{"formula": "BiY2O2", "sg": "No. 139", "case": "uniaxial strain ε = +1.5% along [100]", "xc": "r²SCAN", "remark": "doubtful: the k-mesh, or the interpolation on it, may be too coarse; without LO-TO splitting", "top optical phonon [cm⁻¹]": 536}
{"formula": "Mo2RhCo", "sg": "Pmmm", "xc": "r²SCAN", "volume [Å³ per atom]": 13.6}
{"formula": "ordered Ba0.5Ca1.5Zn", "sg": "No. 99", "xc": "HISS", "density of states within about 0.4 eV of the Fermi level [states/eV per atom]": 0.721}
{"formula": "NaCl-type aluminium antimonide", "xc": "OFR2", "volume [Å³ per atom]": 23.1, "experiment": "AlSb (F-43m): volume = 28.86 Å³/atom (diffraction)"}